CaGeO<sub>3</sub> perovskite (space group No. 62) | revPBE | lattice constant a: 5.410 Å | lattice parameter b: 7.599 Å | cell length c: 5.363 Å; vs experiment: a = 5.27, b = 7.447, c = 5.261 Å (single crystal, 295 K, single-crystal X-ray diffraction, on the paper's own axes)